First-principles data

## tetragonal PuRh2Si2 in I4/mmm, #139, +3% isotropic strain within the (100) plane
DFT (PBEsol) results
remark: not the ground state
c-axis length: 10.37 Å
D_calc: 10.16 g cm⁻³
average nearest-neighbor distance ⟨d_NN⟩: 2.513 Å
smallest first-neighbour distance of silicon: 2.367 Å
longest center-to-vertex distance in the Si coordination polyhedron: 2.536 Å
ε_zz (z normal to the (100) plane): -2.690 %

## tetragonal NiAu8 in I4/mmm, #139, uniaxially strained by -2% along [100]
DFT (r2SCAN) results
c-axis length: 4.081 Å
D_calc: 17.96 g cm⁻³
average nearest-neighbor distance ⟨d_NN⟩: 2.790 Å
smallest first-neighbour distance of gold: 2.760 Å
longest center-to-vertex distance in the Au coordination polyhedron: 3.004 Å
average lateral strain: 0.896 %

## hexagonal SiGe in P-6m2, #187, -1.5% isotropic strain within the (10-10) plane
hybrid DFT (HSE06) results
c-axis length: 12.65 Å
D_calc: 4.020 g cm⁻³
average nearest-neighbor distance ⟨d_NN⟩: 2.364 Å
smallest first-neighbour distance of germanium: 2.370 Å
longest center-to-vertex distance in the Ge coordination polyhedron: 2.446 Å
ε_zz (z normal to the (10-10) plane): 0.648 %

## tetragonal NdPd2Sn2 in I4/mmm, #139, uniaxially strained by -3% along [100]
DFT (PBEsol) results
c-axis length: 11.03 Å
D_calc: 8.928 g cm⁻³
average nearest-neighbor distance ⟨d_NN⟩: 2.785 Å
smallest first-neighbour distance of neodymium: 3.464 Å
longest center-to-vertex distance in the Nd coordination polyhedron: 3.630 Å
average lateral strain: 1.502 %

## T′-La2CuO4 in I4/mmm, +0.8% biaxial strain in the (100) plane
DFT (r2SCAN) results
c-axis length: 12.70 Å
D_calc: 6.646 g cm⁻³
average nearest-neighbor distance ⟨d_NN⟩: 2.209 Å
smallest first-neighbour distance of oxygen: 1.982 Å
longest center-to-vertex distance in the O coordination polyhedron: 2.379 Å
ε_zz (z normal to the (100) plane): -0.703 %
measured: unstrained La2CuO4 (Cmce): density 7.03 g/cm³ (single crystal, annealed in N2); unstrained La2CuO4 (tetragonal, I4/mmm): a = 3.81, c = 13.18 Å

## Sr4Zr3O10 in I4/mmm, +3% uniaxial strain along [100]
hybrid DFT (HSE06) results
c-axis length: 29.00 Å
D_calc: 5.119 g cm⁻³
average nearest-neighbor distance ⟨d_NN⟩: 2.206 Å
smallest first-neighbour distance of zirconium: 2.051 Å
longest center-to-vertex distance in the Zr coordination polyhedron: 2.130 Å
average lateral strain: -0.569 %

## rhombohedral COSe in R3m, #160, +3% isotropic strain within the (10-10) plane
HSE06+D3 results
c-axis length: 6.218 Å
D_calc: 2.207 g cm⁻³
average nearest-neighbor distance ⟨d_NN⟩: 1.340 Å
smallest first-neighbour distance of carbon: 1.158 Å
longest center-to-vertex distance in the C coordination polyhedron: 1.158 Å
ε_zz (z normal to the (10-10) plane): -1.484 %

## BaAu2P2 in I4/mmm
DFT (r2SCAN) results
remark: doubtful
c-axis length: 9.842 Å

## ZrRhAl5 in P4/mmm, -0.8% biaxial strain in the (100) plane
DFT (r2SCAN) results
c-axis length: 6.700 Å
D_calc: 4.700 g cm⁻³
average nearest-neighbor distance ⟨d_NN⟩: 2.595 Å
smallest first-neighbour distance of aluminum: 2.477 Å
longest center-to-vertex distance in the Al coordination polyhedron: 2.945 Å
ε_zz (z normal to the (100) plane): 0.379 %

## tetragonal Bi2O2Te in I4/mmm, #139, +1.6% isotropic strain within the (100) plane
DFT (r2SCAN) results
c-axis length: 12.99 Å
D_calc: 9.223 g cm⁻³
average nearest-neighbor distance ⟨d_NN⟩: 2.565 Å
smallest first-neighbour distance of oxygen: 2.338 Å
longest center-to-vertex distance in the O coordination polyhedron: 2.366 Å
ε_zz (z normal to the (100) plane): -1.184 %
measured: unstrained Bi2O2Te (tetragonal layered, I4/mmm): a = 3.98, c = 12.7 Å

## tetragonal Sc2CoAl4Ge2 in I4/mmm, #139, -1.2% isotropic strain within the (100) plane
DFT (r2SCAN) results
c-axis length: 18.55 Å
D_calc: 4.499 g cm⁻³
average nearest-neighbor distance ⟨d_NN⟩: 2.523 Å
smallest first-neighbour distance of germanium: 2.716 Å
longest center-to-vertex distance in the Ge coordination polyhedron: 2.842 Å
ε_zz (z normal to the (100) plane): 0.556 %

## Ba2Cu4Sn3Bi in P-4m2, -2% biaxial strain in the (100) plane
DFT (r2SCAN) results
c-axis length: 10.66 Å
D_calc: 7.704 g cm⁻³
average nearest-neighbor distance ⟨d_NN⟩: 2.811 Å
smallest first-neighbour distance of barium: 3.423 Å
longest center-to-vertex distance in the Ba coordination polyhedron: 3.806 Å
ε_zz (z normal to the (100) plane): 1.917 %

## rhombohedral Hg2Mg5S4Se3 in R3m, #160, +1.5% isotropic strain within the (11-20) plane
hybrid DFT (HSE06) results
c-axis length: 71.88 Å
D_calc: 4.131 g cm⁻³
average nearest-neighbor distance ⟨d_NN⟩: 2.526 Å
smallest first-neighbour distance of sulfur: 2.464 Å
longest center-to-vertex distance in the S coordination polyhedron: 2.584 Å
ε_zz (z normal to the (11-20) plane): -1.459 %

## tetragonal LiLuCl4 in I4_1/a, #88, -1.2% isotropic strain within the (100) plane
DFT (r2SCAN) results
c-axis length: 12.79 Å
D_calc: 4.177 g cm⁻³
average nearest-neighbor distance ⟨d_NN⟩: 2.409 Å
smallest first-neighbour distance of lithium: 2.352 Å
longest center-to-vertex distance in the Li coordination polyhedron: 2.362 Å
ε_zz (z normal to the (100) plane): 1.310 %

## rhombohedral KSmO2 in R-3m, #166, uniaxially strained by +1.5% along [11-20]
DFT (PBEsol) results
c-axis length: 18.35 Å
D_calc: 5.509 g cm⁻³
average nearest-neighbor distance ⟨d_NN⟩: 2.448 Å
smallest first-neighbour distance of potassium: 2.787 Å
longest center-to-vertex distance in the K coordination polyhedron: 2.810 Å
average lateral strain: -0.378 %
measured: unstrained KSmO2 (α-NaFeO2 type, R-3m): a = 3.55, c = 18.55 Å (X-ray powder diffraction), density 5.45 g/cm³ (X-ray density)

## rhombohedral Zn2SbTi3O8 in R-3m, #166, +1% isotropic strain within the (10-10) plane
DFT (r2SCAN) results
c-axis length: 16.41 Å
D_calc: 5.351 g cm⁻³
average nearest-neighbor distance ⟨d_NN⟩: 2.041 Å
smallest first-neighbour distance of antimony: 2.252 Å
longest center-to-vertex distance in the Sb coordination polyhedron: 2.258 Å
ε_zz (z normal to the (10-10) plane): -0.939 %

## trigonal Ba3CaSn2O9 in P-3m1, #164, -2% isotropic strain within the (10-10) plane
DFT (r2SCAN) results
c-axis length: 7.273 Å
D_calc: 6.166 g cm⁻³
average nearest-neighbor distance ⟨d_NN⟩: 2.225 Å
smallest first-neighbour distance of barium: 2.919 Å
longest center-to-vertex distance in the Ba coordination polyhedron: 3.070 Å
ε_zz (z normal to the (10-10) plane): 2.028 %

## tetragonal CeBiTe in P4/nmm, #129, -3% isotropic strain within the (100) plane
DFT (PBEsol) results
c-axis length: 8.870 Å
D_calc: 9.183 g cm⁻³
average nearest-neighbor distance ⟨d_NN⟩: 3.126 Å
smallest first-neighbour distance of bismuth: 3.120 Å
longest center-to-vertex distance in the Bi coordination polyhedron: 3.393 Å
ε_zz (z normal to the (100) plane): 2.840 %
measured: unstrained CeBiTe (P4/nmm): a = 4.459, c = 9.472 Å (single crystal, 298 K, single-crystal X-ray diffraction)

## rhombohedral CeHI2 in R3m, #160
rVV10 results
remark: doubtful
c-axis length: 23.28 Å

## PtTe2 in P-3m1
DFT (r2SCAN) results
remark: doubtful
c-axis length: 5.479 Å
measured: a = 4.01, c = 5.2 Å (CdI2 type (C6))

## Ba3As2Sb in P-62m, -1.2% biaxial strain in the (10-10) plane
hybrid DFT (HSE06) results
c-axis length: 6.553 Å
D_calc: 4.981 g cm⁻³
average nearest-neighbor distance ⟨d_NN⟩: 3.013 Å
smallest first-neighbour distance of arsenic: 2.567 Å
longest center-to-vertex distance in the As coordination polyhedron: 2.567 Å
ε_zz (z normal to the (10-10) plane): 1.063 %

## TiAl3-type Pd3In, uniaxially strained by -1.5% along [100]
DFT (r2SCAN) results
c-axis length: 7.626 Å
D_calc: 11.25 g cm⁻³
average nearest-neighbor distance ⟨d_NN⟩: 2.785 Å
smallest first-neighbour distance of palladium: 2.783 Å
longest center-to-vertex distance in the Pd coordination polyhedron: 2.899 Å
average lateral strain: 0.611 %
measured: unstrained Pd3In (I4/mmm): a = 4.1, c = 7.476 Å

## NaScS2 in R-3m, +1.5% uniaxial strain along [11-20]
DFT (PBEsol) results
c-axis length: 19.57 Å
D_calc: 2.768 g cm⁻³
average nearest-neighbor distance ⟨d_NN⟩: 2.638 Å
smallest first-neighbour distance of sodium: 2.837 Å
longest center-to-vertex distance in the Na coordination polyhedron: 2.849 Å
average lateral strain: -0.361 %
measured: unstrained NaScS2 (R-3m): c = 19.744 Å (powder diffraction)

## trigonal ZrTi4Se10 in P-3m1, #164
r2SCAN+D3(BJ) results
remark: doubtful: two programs disagree under rVV10
c-axis length: 30.26 Å

## tetragonal Co2PdSi2 in P4/mbm, #127, -2.4% isotropic strain within the (100) plane
DFT (r2SCAN) results
c-axis length: 2.563 Å
D_calc: 8.297 g cm⁻³
average nearest-neighbor distance ⟨d_NN⟩: 2.334 Å
smallest first-neighbour distance of silicon: 2.300 Å
longest center-to-vertex distance in the Si coordination polyhedron: 2.839 Å
ε_zz (z normal to the (100) plane): 2.148 %

## β-CuCNS in R3m, -2% biaxial strain in the (10-10) plane
hybrid DFT (HSE06) results
c-axis length: 16.09 Å
D_calc: 2.844 g cm⁻³
average nearest-neighbor distance ⟨d_NN⟩: 1.470 Å
smallest first-neighbour distance of carbon: 1.159 Å
longest center-to-vertex distance in the C coordination polyhedron: 1.159 Å
measured: unstrained CuCNS (3-layer polytype, R3m): a = 3.857, c = 16.449 Å (powder X-ray diffraction); unstrained CuCNS (phase not stated): density 2.85 g/cm³ (288 to 298 K)

## tetragonal InTe, -0.8% isotropic strain within the (100) plane
DFT (r2SCAN) results
c-axis length: 7.151 Å
D_calc: 6.099 g cm⁻³
average nearest-neighbor distance ⟨d_NN⟩: 3.014 Å
smallest first-neighbour distance of tellurium: 2.827 Å
longest center-to-vertex distance in the Te coordination polyhedron: 2.827 Å
ε_zz (z normal to the (100) plane): 0.652 %
measured: unstrained InTe (TlSe type, tetragonal, I4/mcm): a = 8.437, c = 7.139 Å; unstrained InTe (tetragonal, I4/mcm): density 6.29 g/cm³

## tetragonal FePt2Ni in P4/mmm, #123, uniaxially strained by +1% along [100]
DFT (PBEsol) results
c-axis length: 3.620 Å
D_calc: 15.85 g cm⁻³
average nearest-neighbor distance ⟨d_NN⟩: 2.623 Å
smallest first-neighbour distance of iron: 2.623 Å
longest center-to-vertex distance in the Fe coordination polyhedron: 2.703 Å
average lateral strain: -0.359 %
measured: unstrained FePt2Ni (ferronickelplatinum, P4/mmm): a = 3.871, c = 3.635 Å, density 15.39 g/cm³

## tetragonal Fe5B2Si in I4/mcm, #140, uniaxially strained by +2.4% along [100]
DFT (r2SCAN) results
c-axis length: 10.19 Å
D_calc: 6.850 g cm⁻³
average nearest-neighbor distance ⟨d_NN⟩: 2.101 Å
smallest first-neighbour distance of boron: 1.855 Å
longest center-to-vertex distance in the B coordination polyhedron: 2.273 Å
average lateral strain: -0.720 %
measured: unstrained Fe5B2Si (Cr5B3 type, I4/mcm): a = 5.54, c = 10.32 Å

## tetragonal CrN in I4/mmm, #139, uniaxially strained by -3% along [100]
DFT (PBEsol) results
c-axis length: 4.066 Å
D_calc: 6.577 g cm⁻³
average nearest-neighbor distance ⟨d_NN⟩: 2.026 Å
smallest first-neighbour distance of chromium: 2.026 Å
longest center-to-vertex distance in the Cr coordination polyhedron: 2.033 Å
average lateral strain: 0.887 %
measured: unstrained CrN (cubic, Fm-3m): density 6.14 g/cm³ (theoretical)

## tetragonal Fe4Ir in I4/m, #87, +1.2% isotropic strain within the (100) plane
DFT (PBEsol) results
c-axis length: 2.869 Å
D_calc: 11.57 g cm⁻³
average nearest-neighbor distance ⟨d_NN⟩: 2.457 Å
smallest first-neighbour distance of iridium: 2.535 Å
longest center-to-vertex distance in the Ir coordination polyhedron: 2.869 Å
ε_zz (z normal to the (100) plane): -1.130 %

## rhombohedral Ag6SeO6 in R-3, #148, -2% isotropic strain within the (11-20) plane
DFT (r2SCAN) results
c-axis length: 6.352 Å
D_calc: 7.784 g cm⁻³
average nearest-neighbor distance ⟨d_NN⟩: 1.994 Å
smallest first-neighbour distance of oxygen: 1.836 Å
longest center-to-vertex distance in the O coordination polyhedron: 1.838 Å
ε_zz (z normal to the (11-20) plane): 2.530 %